Simulation summary

According to PBEsol, In$_{3}$Lu (Pm-3m) has a formation energy from the elements of -0.38 eV atom⁻¹.
At the revTPSS level, B1 TaC (at 4 GPa) shows an atomic volume of 10.9 Å3/atom. Experimentally, TaC (Fm-3m) at ambient pressure has a volume of 11.04 Å³/atom (diffraction).